DFT results

We ran rVV10 on P1 Re2 (Pnma) and found that its cell parameter a is 5.610 Å, its b is 2.983 Å and its c-axis lattice parameter is 10.213 Å. In the lab, P1 Re2 (Pnma) shows a = 5.54, b = 2.939, c = 10.04 Å (diffraction, on the paper's own axes). We ran BLYP on olivine-type cadmium orthogermanate and found that its formation enthalpy is -1.39 eV atom⁻¹. When zinc-blende boron nitride is calculated with HSE06+D3, the electronic dielectric constant is 4.38. In the lab, it shows an electronic permittivity of 4.46. We ran optB88-vdW on A15 trimolybdenum silicide (Pm-3n) and found that its aggregate shear modulus is 122 GPa, its isotropic Young's modulus is 314 GPa, its isotropic transverse contraction ratio is 0.288, its second-order elastic constant C11 is 456 GPa, its second-order elastic constant C12 is 142 GPa and its second-order elastic constant C13 is 142 GPa. When it is measured, the Young's modulus is 295 GPa (A15) and the C11 is 505 GPa (single crystal, nanoindentation). We ran RPBE on fluorite-type strontium fluoride and found that its electronic dielectric constant is 2.16. When it is measured, the electronic permittivity is 2.07 (fluorite, 80 K). We ran DD-RSH-CAM on titanium trisulfide (P2₁/m) (after r2SCAN+rVV10 structural relaxation) and found that its computed minimum direct band gap is 1.20 eV. Experiment gives it a band gap of 1.0 eV. We ran MS2 on aluminum arsenide and found that its second-order elastic constant C33 is 119 GPa, its second-order elastic constant C44 is 58.4 GPa and its second-order elastic constant C66 is 58.4 GPa. Experiment gives AlAs (F-43m) a C44 of 59.5 GPa (zinc blende, 300 K). When Lu5 Sn3 (P6₃/mcm) is calculated with rVV10, the formation enthalpy is -0.59 eV atom⁻¹.